Computed values

- AgCoTi₄ (P4/mmm): PBEsol mean atomic volume 15.2 Å^3/atom
- Ba2GaAl (R3m): PET-OMAD-S (machine-learned potential) E_f -0.32 eV per atom
- Al₃CuRu₂ (Cmmm): LDA mean atomic volume 12.8 Å^3/atom
- w-AlN, +1.5% shear deformation between [0001] and [1-100]: PET-OMat-S+D3(BJ) (machine-learned potential) isotropic average of the lattice thermal conductivity tensor at room temperature 311.5 W/m-K, 300 K lattice thermal conductivity (LTC) transverse to the c axis 317.6 W/m-K, phonon thermal conductivity along the c-axis at room temperature 299.5 W/m-K, mean κ_lat of the monoisotopic crystal at room temperature 311.9 W/m-K; vs measured: unstrained AlN (P63mc): thermal conductivity = 180 W/(m K) (ceramic, sintered), thermal conductivity = 170 W/(m K) (packaging ceramic); unstrained AlN (wurtzite, P63mc): thermal conductivity = 180 W/(m K) (ceramic)
- CuSrLiCl₃F₃ (P1): PBEsol (remark: not the ground state) D(E) averaged from about 0.4 eV below to about 0.4 eV above E_F 0.324 states/eV per atom, electron spin polarization in an energy window around E_F -30.38 %, maximum atom-resolved spin moment 0.606 μ_B
- MgZnCuInS4 (I-4), +4.5% shear strain between [001] and [110]: HSE06 calculated electronic band gap 2.18 eV
- Hg2SiSe3S (P1): r2SCANh (remark: doubtful: it includes the strain energy of another functional's geometry) E_mix (ref. Hg₂SiS₄ and Hg₂SiSe₄, both I-4) 1.999 meV/atom
- W₃VN₄ (Amm2): PET-OMAD-S (machine-learned potential) polycrystalline shear modulus in the Voigt-Reuss-Hill approximation 146.8 GPa, Young's modulus (Voigt–Reuss–Hill average) 386.8 GPa, Voigt-Reuss-Hill Poisson ratio ν_VRH 0.317, isotropic aggregate V_P 6.237 km/s, polycrystalline transverse sound velocity 3.228 km/s, elastic Debye temperature θ_D 504.5 K
- AlGa₂InAs₄ (Amm2): PBEsol+D3(BJ) mean atomic volume 23.5 Å^3/atom
- In₄Sr₃O₉ (R3), cell parameters taken from Sr₃Lu₄O₉: HSE06 calculated direct band gap 2.901 eV
- VAsP (C2/m), cell parameters taken from NbAsP: r²SCAN calculated electronic band gap 0.00 eV
- zinc-blende HgTe, pressure: 8 GPa: r²SCAN mean atomic volume 30.9 Å^3/atom; vs measured: HgTe (F-43m) at ambient pressure: volume = 33.70 Å³/atom (diffraction)
- SnNaAs (P3m1): HSE06 E_f -0.36 eV per atom
- RbBa2TaO5 (Immm): optB88-vdW E_f -3.16 eV per atom
- SrBi2O4 (C2/m), -2% uniaxial strain along [001]: r2SCAN+D3(BJ) ΔE vs. the undeformed cell 0.568 meV/atom, uniaxial normal stress (compression negative) -0.549 GPa
- ZnAg₂SiS₂Te₂ (C2): PBEsol elastic Debye temperature θ_D 209.6 K
- Al₃Ga₃B₂Sb₈ (R3m): PBEsol lowest optical-branch frequency at the BZ center (negative for an imaginary mode) 24.25 cm-1
- TlLiKSb (R3m): r²SCAN mean atomic volume 32.4 Å^3/atom
- AlGaPbS₄ (P4/nbm): CAM-B3LYP (remark: without LO-TO splitting) highest optical phonon frequency at Γ 491 cm-1
- AlCuSiSe₄ (I-4): HSE06 E_f -0.67 eV per atom
- CoB (Pnma): r²SCAN unit-cell parameter a 5.113 angstrom, length of lattice vector b 3.044 angstrom, cell length c 3.882 angstrom, crystal density 7.666 g/cm³, average nearest-neighbor distance 1.950 angstrom, d_min(B–first shell) 1.836 angstrom; vs measured: a = 5.247, b = 3.045, c = 3.954 Å (Guinier powder XRD, on the paper's own axes), density = 7.25 g/cm³ (orthorhombic)
- L12 Fe₃Pt (Pm-3m): mBEEF mean atomic volume 12.8 Å^3/atom; vs measured: volume = 12.97 Å³/atom (diffraction)
- NiIr₄ (R-3m): PBEsol bulk modulus B 353 GPa
- MgSbSe2I (C2/m), -1.6% uniaxial strain along [100]: HISS calculated electronic band gap 2.15 eV
- PtBaS (P6₃/mmc): r²SCAN E_f -1.32 eV per atom
- BiAgSr (I4₁md): r²SCAN mean atomic volume 31.5 Å^3/atom; vs measured: BiAgSr (P63/mmc): volume = 29.10 Å³/atom (diffraction)
- TaRbF₃ (Pm-3m), under biaxial strain of -2.25% in the (001) plane: AM05 D(E) averaged from about 0.2 eV below to about 0.2 eV above E_F 1.019 states/eV per atom
- SnGe2Si7 (R3m): PBEsol polycrystalline shear modulus in the Voigt-Reuss-Hill approximation 47.37 GPa, Young's modulus (Voigt–Reuss–Hill average) 118.5 GPa, elastic stiffness coefficient c11 144.9 GPa, elastic stiffness coefficient c12 52.27 GPa, elastic stiffness coefficient c13 38.51 GPa, elastic stiffness coefficient c33 165.6 GPa
- Bi₃Ba₂ (Immm), under biaxial strain of +2% in the (001) plane: LDA D(E) averaged from about 0.2 eV below to about 0.2 eV above E_F 0.519 states/eV per atom
- Zn₃RuFe₂ (P4/mmm): PBEsol+DMFT max. long-lived d moment (PM state) 2.027 μ_B, largest equal-time local magnetic moment of any d shell 2.379 μ_B
- Al₄Ga₃P₆Sb (R3m): PET-MAD-S 1.6 (machine-learned potential) E_f -0.56 eV per atom
- In₂AlGa₂Sb₅ (R3m): HSE06 E_f -0.23 eV per atom